Calculated properties

With DFT-r2SCAN, we obtain for NaN3 (space group I4/mcm) an incompressibility of 35 GPa. Experimentally, NaN3 (C2/m) has a bulk modulus of 17.56 GPa (equation of state). With the Bethe-Salpeter equation (on r2SCAN's bands), we obtain for LiMg2RuH7 (space group P6_3/mmc) an E_b^BSE (lowest singlet exciton) of 0.895 eV, a splitting between the lowest singlet and the lowest bright exciton of 681 meV, a splitting between the lowest singlet and the first non-dark singlet of 681 meV, a total oscillator strength density of the lowest-lying bright exciton of 0.39 per nm³, an oscillator strength of the first bright exciton along its strongest polarization direction of 0.6 per nm³ and an energy of the lowest singlet exciton relative to the lowest triplet of 202.6 meV. Calculations on Ca4RhH12 (space group Im-3m) with DFT-r2SCAN yield a formation enthalpy of -0.42 eV/atom. With r2SCAN+rVV10, we obtain for (NF3)(CF4) (space group R3m) a theoretical density of 2.12 g/cm3, an E_hull (compound itself excluded from the hull) of 13 meV per atom and an E_coh of 3.42 eV/atom.